{"formula": "MgTe", "sg": "Fm-3m", "lab value": "MgTe (P63mc): volume 32.42 Å³/atom (diffraction)", "xc": "LDA", "atomic volume [Å³ per atom]": 25.4}